First-principles data

At the r2SCAN+rVV10 level, an ultrathin sheet of HfSe2 (remark: doubtful: it includes the strain energy of another functional's geometry) shows a formation enthalpy of -1.48 eV atom⁻¹. According to r2SCAN, B27 TiSi (remark: doubtful: it includes the strain energy of another functional's geometry) has a formation enthalpy of -0.80 eV atom⁻¹. In the lab, it shows a formation enthalpy of -145 kJ/mol (direct reaction calorimetry). According to PBE, Ni4Y3LaSi4 in P4mm has a formation enthalpy of -0.77 eV atom⁻¹. According to PBE+D3(BJ), AlIn2N2As in Imm2 (remark: doubtful: it includes the strain energy of another functional's geometry) has a formation enthalpy of -0.23 eV atom⁻¹. At the MACE-MPA-0 (machine-learned potential) level, In4TeSeS2 in Pm (remark: doubtful: it relaxed to a cell whose proportions differ from the given one's by over 8%) shows a formation enthalpy of -0.42 eV atom⁻¹. According to PBEsol, delta-TaN has a formation enthalpy of -1.07 eV atom⁻¹. In experiments on TaN (phase not stated), the formation enthalpy is -252.3 kJ/mol (298 K). According to BLYP, PdWGe in P-62m (remark: doubtful: it includes the strain energy of another functional's geometry) has a formation enthalpy of 0.34 eV atom⁻¹. At the PBE level, Pd2BaP2 in I4/mmm (I4/mmm before relaxation) shows a formation enthalpy of -0.74 eV atom⁻¹. According to SevenNet-0 (machine-learned potential), GaHF2 in P4/mmm has a formation enthalpy of -1.55 eV atom⁻¹. According to rev-vdW-DF2, La2GeBr2 in R-3m has a formation enthalpy of -1.68 eV atom⁻¹. At the WC level, Ta3WO8 in Cmmm (remark: doubtful: it includes the strain energy of another functional's geometry) shows a formation enthalpy of -2.45 eV atom⁻¹. According to LDA, RbFeH4 in P4/mmm (remark: not the ground state; doubtful: it includes the strain energy of another functional's geometry) has a formation enthalpy of -0.06 eV atom⁻¹. According to PBEsol, BaCaNb2O6 in P4/mmm has a formation enthalpy of -2.92 eV atom⁻¹. At the r2SCAN level, LiAlSbNbO6 in Pm (remark: doubtful: it includes the strain energy of another functional's geometry) shows a formation enthalpy of -2.43 eV atom⁻¹. According to r2SCAN, VZr2HfN4 in Pmm2 (remark: doubtful: it includes the strain energy of another functional's geometry) has a formation enthalpy of -1.81 eV atom⁻¹. At the PBE level, Ru2B3C in Pmn21 shows a formation enthalpy of 0.02 eV atom⁻¹. At the MACE-MPA-0 (machine-learned potential) level, AlCuNBr in R3m (remark: doubtful: it includes the strain energy of another functional's geometry) shows a formation enthalpy of -0.03 eV atom⁻¹. At the rSCAN level, CuZnS2 in Pmc21 (remark: doubtful: it includes the strain energy of another functional's geometry) shows a formation enthalpy of -0.56 eV atom⁻¹. According to PBE, PdNi3Si8 in Cmmm has a formation enthalpy of -0.30 eV atom⁻¹. According to LDA, Nb2MoGeSi5 in Cm (remark: doubtful: it includes the strain energy of another functional's geometry) has a formation enthalpy of -0.50 eV atom⁻¹. According to PBE+D3, AlGa4As5 in R3m has a formation enthalpy of -0.38 eV atom⁻¹. According to PET-OMAD-S (machine-learned potential), ZnPbSe2 in P3m1 has a formation enthalpy of -0.43 eV atom⁻¹. At the PET-OMat-S (machine-learned potential) level, Ni2CoPtSi2 in P3m1 shows a formation enthalpy of -0.48 eV atom⁻¹. According to PET-OMat-S (machine-learned potential), MoWNbC3 in P-6m2 (ordered, space group P-6m2, 14% unlike pairs) has a formation enthalpy of -0.21 eV atom⁻¹. According to RPBE, TiHfSr2O6 in P4/mcc (remark: doubtful: it includes the strain energy of another functional's geometry) has a formation enthalpy of -3.02 eV atom⁻¹. At the SevenNet-0 (machine-learned potential) level, cubic Ni4N shows a formation enthalpy of 0.08 eV atom⁻¹. According to r2SCAN+D4, AlGaP2 in Cm (remark: doubtful: it includes the strain energy of another functional's geometry) has a formation enthalpy of -0.62 eV atom⁻¹. At the PBE level, TaZr2TiSi4 in Pmm2 shows a formation enthalpy of -0.45 eV atom⁻¹. At the PBE level, Cu3PBi in Pmm2 shows a formation enthalpy of 0.23 eV atom⁻¹. At the PBE level, TaScSrBaO6 in P4/nmm (remark: doubtful: it includes the strain energy of another functional's geometry) shows a formation enthalpy of -3.18 eV atom⁻¹. According to LDA, ReCaH9 in P63/mmc has a formation enthalpy of -0.49 eV atom⁻¹. At the PBE+D3(BJ) level, CdAu in P63/mmc shows a formation enthalpy of -0.09 eV atom⁻¹. Experiment gives CdAu (phase not stated) a formation enthalpy of -9.28 kcal/mol, or -0.201 eV/atom (298.15 K).